Computed values

Compound, Space group, System, lab value, Functional, Remark, Result
rhombohedral MnPd(CN)2, R-3m, -, -, r2SCAN, -, "max. atomic moment 4.05 μB; saturation magnetization 0.00 T; magnitude of the spin polarisation of the Fermi-level density of states 0.0 %; lowest energy among non-FM spin configurations, referenced to FM -56.7 meV per magnetic atom"
rhombohedral YU2S2, R-3m, -, -, r2SCAN, -, D_calc 10.29 g/cm3; atomization energy per atom 5.73 eV per atom; DOS(EF) 0.835 per eV per atom
orthorhombic FeCoSi, Pnma, -, -, r2SCAN, -, "max. atomic moment 2.41 μB; saturation magnetization 1.14 T; magnitude of the spin polarisation of the Fermi-level density of states 28 %; lowest energy among non-FM spin configurations, referenced to FM 37 meV per magnetic atom"
orthorhombic Rb2PtAs2, Cmcm, -, -, r2SCAN, -, theoretical energy band gap 1.28 eV
tetragonal TiHg, P4/nmm, spin-unpolarized, -, r2SCAN, -, heat of formation -0.04 eV per atom
tetragonal CsNaMn2P2, P4mm, -, -, r2SCAN+rVV10, -, "max. atomic moment 3.77 μB; saturation magnetization 0.00 T; lowest energy among non-FM spin configurations, referenced to FM -496 meV per magnetic atom"
(C2H2NCl3)(Cl2), P-1, -, -, r2SCAN+D4, -, cell volume per atom 19.5 A^3/atom
orthorhombic MnRuOs, Amm2, -, -, r2SCAN, -, "max. atomic moment 3.23 μB; saturation magnetization 0.00 T; magnitude of the spin polarisation of the Fermi-level density of states 0.0 %; lowest energy among non-FM spin configurations, referenced to FM -198 meV per magnetic atom"
rhombohedral KInSe2, R-3m, -, KInSe2 (C2/c): volume = 31.17 Å³/atom (diffraction), r2SCANh, -, cell volume per atom 27.2 A^3/atom
CsHgP, P63/mmc, -, -, r2SCAN+rVV10, -, net magnetization 0.00 μB per atom
rhombohedral La2Co3Si, R-3m, -, -, r2SCAN, -, theoretical energy band gap 0.00 eV
Ba3Ce4O9, R3, -, -, r2SCAN, -, bulk modulus K 88 GPa
trigonal NaGeIO6, P312, -, -, HSE06, -, theoretical energy band gap 4.54 eV
Ti3Cr4As7, R-3m, -, -, r2SCAN, the magnetic order is undecided, "max. atomic moment 3.09 μB; saturation magnetization 0.00 T; magnitude of the spin polarisation of the Fermi-level density of states 0.0 %; lowest energy among non-FM spin configurations, referenced to FM -1 meV per magnetic atom"
CsRbF2, P4/mmm, -, -, G₀W₀@r2SCAN (with r2SCAN's spin-orbit coupling added), -, theoretical spin-orbit-corrected G0W0 minimum direct gap 10.28 eV; theoretical G0W0+SOC direct–fundamental gap difference 0.00 eV
orthorhombic CsCu3O4, Cmmm, -, -, PBE, -, heat of formation -0.68 eV per atom